Calculated properties

r2SCAN+D3(BJ) predicts that trigonal TaPtS<sub>3</sub>Se (P3m1) has a calculated VBM–CBM gap of 0.00 eV.

HSEsol+SOC predicts that tetragonal Ru<sub>3</sub>CuAl<sub>2</sub> (P4/mmm) has a calculated VBM–CBM gap of 0.00 eV.

HSE03 predicts that C54 titanium digermanide has a cell volume per atom of 15.7 A^3/atom. In experiments on it, the volume is 15.97 Å³/atom (diffraction).

PBEsol predicts that Ag8Al (I4/mmm) (remark: without LO-TO splitting) has a highest phonon wavenumber at q = 0 (without LO–TO splitting) of 202 cm^-1.

LDA gives trigonal Ru<sub>3</sub>Zr<sub>2</sub>Si (P-3m1) a cell volume per atom of 15.2 A^3/atom.

r2SCAN gives tetragonal Nb<sub>3</sub>Au<sub>2</sub> (I4/mmm) a lattice parameter a of 3.402 angstrom, a c lattice constant of 15.29 angstrom, a D<sub>calc</sub> of 12.63 g/cm3, a mean nearest-neighbor separation of 2.845 angstrom, a shortest Au–neighbor distance in the first coordination shell of 2.843 angstrom and a first-shell Au bond distance (max.) of 3.402 angstrom. As measured, it has a = 3.38, c = 15.18 Å (diffraction).

PBEsol+SOC predicts that Fe2Ga2Si (C2/m) has a density of states within about 0.4 eV of the Fermi energy of 0.976 states/eV per atom.

LAK gives monoclinic Mg<sub>2</sub>HgS<sub>3</sub> (Cc) (remark: doubtful: it includes the strain energy of another functional's geometry) a heat of formation of -1.15 eV/atom.

HSE06 predicts that Mn2CoZn (P4mm) (at 2.5 GPa) has a cell volume per atom of 14.7 A^3/atom.

SOGGA gives hexagonal Ni<sub>2</sub>Te (P6<sub>3</sub>/mmc) a heat of formation of -0.01 eV/atom.

PBEsol+U gives tetragonal Sr<sub>2</sub>TiSnO<sub>6</sub> (I4/m) a cell volume per atom of 12.7 A^3/atom.

SG4 gives Ga5AsSb4 (R3m) a cell volume per atom of 27.2 A^3/atom.

WC predicts that orthorhombic Pb<sub>4</sub>SSe<sub>3</sub> (Pmmm) (remark: doubtful: the gap is so narrow that the bands may be inverted) has a directional harmonic mean hole mass ⟨1/m<sub>h</sub>*⟩⁻¹ of 0.105 m0.

PBEsol predicts that rhombohedral Mg<sub>2</sub>Sc<sub>3</sub>AlO<sub>8</sub> (R-3m) (remark: doubtful) has a directional harmonic mean hole mass ⟨1/m<sub>h</sub>*⟩⁻¹ of 1.137 m0.

MACE-MPA-0 (machine-learned potential) predicts that rhombohedral MgCdZn<sub>5</sub>S<sub>7</sub> (R3m) has a K<sub>0</sub> of 64 GPa.

r2SCAN+D3(BJ) predicts that monoclinic Te<sub>2</sub>AsPSe (C2/m) has a largest normal-mode wavenumber at the simulation cell's Brillouin-zone center of 291.3 cm^-1.